DFT results

When Ga-site Cd in Zn2GaNO2 in Cmc2_1 (sublattice concentration 1/6) is calculated with r2SCAN+rVV10, the calculated widest gap near the Fermi level is 0.772 eV and the calculated gap between filled and empty levels is 0.165 eV. When a neutral P-on-N antisite (site 3 of 4) in CaP2N4 in Cc (28-atom cell) is calculated with BEEF-vdW, the calculated widest gap near the Fermi level is 3.096 eV and the calculated gap between filled and empty levels is 3.096 eV. When AcZn2VN4 in I-42m is calculated with AM05+U, the calculated widest gap near the Fermi level is 1.542 eV and the calculated gap between filled and empty levels is 1.542 eV. We ran BEEF-vdW on Sr-site La in SrCaGe in P31m (sublattice concentration 1/9) and found that its calculated widest gap near the Fermi level is 0.204 eV and its calculated gap between filled and empty levels is 0.000 eV. We ran ωB97X on Y substituting for In in thortveitite-type In2Ge2O7 in C2/m (1 in 6) and found that its calculated widest gap near the Fermi level is 9.004 eV and its calculated gap between filled and empty levels is 9.004 eV. Experimentally, undoped In2Ge2O7 (C2/m) has a band gap of 4.43 eV. When Hg2B23P10As10Sb5 in P1 (close pair) is calculated with DFT-HSE06, the calculated widest gap near the Fermi level is 0.621 eV and the calculated gap between filled and empty levels is 0.621 eV. When Mo-site Pt in molybdenite (moly disulfide) in P6_3/mmc (sublattice concentration 1/8) is calculated with DFT-HSE06, the calculated widest gap near the Fermi level is 0.737 eV and the calculated gap between filled and empty levels is 0.737 eV. We ran MS-B86bl on a neutral Sb antisite on the As site (site 4 of 5) in ordered AlP0.125As0.625Sb0.25 in Pm (48 atoms per supercell) and found that its calculated widest gap near the Fermi level is 1.062 eV and its calculated gap between filled and empty levels is 1.062 eV. We ran DFT-PBEsol on P substituting for Ta in Mn2Ta2O7 in C2/m (1 in 6) (remark: not the ground state) and found that its calculated widest gap near the Fermi level is 1.368 eV and its calculated gap between filled and empty levels is 1.368 eV. When Cl-site S (site 2 of 3) in La2H2Cl3I in P3m1 (sublattice concentration 1/12) is calculated with HSE06+D3, the calculated widest gap near the Fermi level is 3.425 eV, the calculated gap between filled and empty levels is 1.044 eV, the net spin moment of the cell is 1 μB and the largest spin moment on one atom is 0.497 μB. We ran LAK on a neutral Li-on-Ir antisite in LiNbIrAl in F-43m (32-atom cell) and found that its calculated widest gap near the Fermi level is 0.292 eV and its calculated gap between filled and empty levels is 0.000 eV. We ran DFT-HSE06 on ordered GaP0.5As0.5 in P2_1/m and found that its calculated widest gap near the Fermi level is 1.065 eV and its calculated gap between filled and empty levels is 1.065 eV. As measured, GaP0.5As0.5 (alloy, F-43m) has a band gap of 2.0 eV (300 K). When ordered In0.125Ga0.5Al0.375P in P-4m2 is calculated with B1WC, the calculated widest gap near the Fermi level is 2.153 eV and the calculated gap between filled and empty levels is 2.153 eV. We ran DFT-HSE06 on the neutral Hg vacancy in BeHg3Te4 in P-43m (32 atoms per supercell) and found that its calculated widest gap near the Fermi level is 0.885 eV and its calculated gap between filled and empty levels is 0.000 eV. We ran DFT-HSE06 on the neutral Te vacancy in ordered BaSe0.5Te0.5 in P4/mmm (32 atoms per supercell) (remark: doubtful) and found that its calculated widest gap near the Fermi level is 2.105 eV. We ran DD-RSH-CAM+SOC on Hg3STe2 in C2 and found that its calculated widest gap near the Fermi level is 1.562 eV and its calculated gap between filled and empty levels is 1.562 eV.